Task: estimate the WC result for Cu₂PS₄ (#121).
Answer: volume 18.7 Å³ per atom

Task: estimate the r2SCAN result for GaAlAs2 (P3m1).
Answer: volume 22.8 Å³ per atom

Q: What does LDA give for Ta₃In (#123)?
A: The volume is 17.9 Å³ per atom.

Task: estimate the HSE06 result for ScGaAlN₃ (#107) (+1.5% biaxial strain in the (110) plane).
Answer: volume 10.0 Å³ per atom

In experiments on CuC4N2H4Cl2 (C2/m) at ambient pressure, the volume is 11.66 Å³/atom (293 K, diffraction).
Task: estimate the rVV10 result for CuC₄N₂H₄Cl₂ (#12) (at 6 GPa).
Answer: volume 9.9 Å³ per atom

Q: What does HSE06 give for LuCo (#11) (remark: doubtful: it relaxed to a cell whose proportions differ from the given one's by over 8%)?
A: The volume is 18.6 Å³ per atom.

In experiments on unstrained Fe3Pt (Pm-3m), the volume is 12.97 Å³/atom (diffraction).
Task: estimate the MACE-MPA-0 (machine-learned potential) result for L12-ordered Fe₃Pt (+1.2% biaxial strain in the (110) plane).
Answer: volume 13.3 Å³ per atom

Q: What does r²SCAN+rVV10 give for YAu₂Si₂ (#139)?
A: The volume is 18.2 Å³ per atom.

Q: What does HSE06 give for Sr2Zn3Ge (Pmm2)?
A: The volume is 25.7 Å³ per atom.

Q: What does PBEsol give for HgZn₄S₄Se (#44)?
A: The volume is 20.9 Å³ per atom.

Q: What does GFN1-xTB (tight binding) give for Ga₅AlP₄As₂ (#156) (-2% uniaxial strain along [11-20])?
A: The volume is 23.6 Å³ per atom.

Task: estimate the SCAN0 result for AlGaN2 (Cmmm).
Answer: volume 11.1 Å³ per atom

Q: What does r2SCAN give for ScZrCu₄Ga₂ (#187)?
A: The volume is 15.1 Å³ per atom.

Task: estimate the r²SCAN+SOC result for ScAg₅Si (#123).
Answer: volume 18.4 Å³ per atom

Task: estimate the r2SCAN result for Ca₂HfTaSb₄ (#10).
Answer: volume 27.0 Å³ per atom

Task: estimate the PBEsol+U result for K₂NiF₂Br₂ (#12).
Answer: volume 21.4 Å³ per atom